| Compound | Space group | System | Method | Remark | Calculated electronic band gap [eV] | experimental value |
|---|---|---|---|---|---|---|
| Ga7AlAs2Sb6 | Pm | +0.8% biaxial strain in the (001) plane | TPSS | - | 0.0 | - |
| Ca2Si3O8 | C2/m | - | vdW-DF | - | 4.6 | - |
| In4AlP4As | R3m | -2% biaxial strain in the (11-20) plane | DFT-HSE06 | - | 1.4 | - |
| Ni3In2As | R-3m | in the unit cell of Mg2Ni3As | DFT-PBEsol | - | 0.0 | - |
| AcLi2NaP2 | P-3m1 | - | mBEEF | - | 1.4 | - |
| PbBeMgGeAs4 | C2 | - | DFT-HSE06 | - | 0.7 | - |
| Sn2Cu2Te3 | P2_1/c | pressurized to 4 GPa | DFT-HSE06 | - | 0.0 | - |
| BaTiAs2O8 | P-3 | - | DD-RSH-CAM | - | 6.3 | - |
| Ga2InP2Sb | Imm2 | +1.5% equibiaxial strain in (010) | TPSS | doubtful: the gap is so narrow that the bands may be crossed or inverted | 0.0 | - |
| CaH2 | Fm-3m | -1% equibiaxial strain in (001) | LAK | - | 0.8 | - |
| Cu2CdCl4 | I-42m | on the lattice of Cu2ZnCl4 | DFT-PBEsol | - | 0.7 | - |
| LaGeNbO6 | P-31c | - | DD-PBE0 | - | 5.4 | - |
| AlGaPSb | P-4m2 | - | DFT-HSE06 | - | 1.0 | - |
| Sc4CoNi3 | Pmm2 | - | vdW-DF-cx | - | 0.0 | - |
| C10H18 | P2_1/c | pressurized to 1 GPa | HSE06+D3 | - | 7.6 | - |
| Cu2HgTiS4 | I-42m | +2.25% uniaxial strain along [100], other dimensions held | DFT-HSE06 | - | 1.3 | - |
| Pt4S | P-42_1c | pressurized to 5 GPa | SCAN | - | 0.0 | - |
| PdNiPt2Zr4 | Pm | - | DFT-PBEsol | - | 0.0 | - |
| Cu2Rh5Mn | I4/mmm | +0.8% equibiaxial strain in (100) | DFT-HSE06 | - | 0.0 | - |
| ZnCrSi4O10 | P4/ncc | - | DFT-HSE06 | - | 4.3 | - |
| Ba2SiO4 | P2_1/m | ε_biax = -3.6% in the (100) plane, all other strains zero | r²SCAN50 | - | 9.6 | - |
| Sc2MgS4 | R-3m | under +1.8% shear between [11-20] and [1-100] | DFT (LDA) | - | 1.6 | unstrained Sc2MgS4 (Fd-3m): band gap 3.0 eV (powder, 300 K, optical) |
| MgBaF4 | Cmcm | - | DFT-PBEsol | - | 7.0 | MgBaF4 (Cmc21): optical gap 9.5 eV (absorption onset from transmission and excitation spectra) |
| K3BSb2 | C2/c | in the unit cell of K3BAs2 | rSCAN | - | 1.3 | - |
| PbI2 | Pnma | - | DD-r²SCANH | - | 3.5 | PbI2 (hexagonal, P-3m1): band gap 2.57 eV |
| chalcopyrite CuBSe2 | I-42d | - | DFT-HSE06 | - | 2.4 | - |
| Hf4ZrS10 | C2/m | +1.5% shear strain between [010] and [001] | GW (G₀W₀@PBEsol) | - | 1.8 | - |
| HgZn5Se3Te3 | P3m1 | - | HLE16 | - | 1.2 | - |
| Pb2H3I | P-3m1 | - | DFT-HSE06 | - | 0.0 | - |
| defect pyrochlore SnPbO3 | - | pressurized to 6 GPa | mBEEF | - | 0.0 | SnPbO3 (Fd-3m) at ambient pressure: band gap 2.8 eV (powder, UV-vis diffuse reflectance) |
| AlNiPdHf | F-43m | in the unit cell of HfPdAuAl | DFT-PBEsol | - | 0.0 | - |
| NiCo3Pt | R3m | - | DFT-HSE06 | doubtful: the cell isn't fully relaxed | 0.0 | - |